Computed values

MN12-SX predicts that ordered Mg0.5Zn0.5O (No. 59) ((100) in-plane biaxial strain of +3%) has a theoretical E_g^dir of 4.440 eV. In experiments on Mg0.5Zn0.5O (alloy, P63mc), the band gap is 4.5 eV (film).

r2SCAN0 predicts that zirconium germanate (No. 65) (under 4 GPa) has a theoretical E_g^dir of 4.351 eV.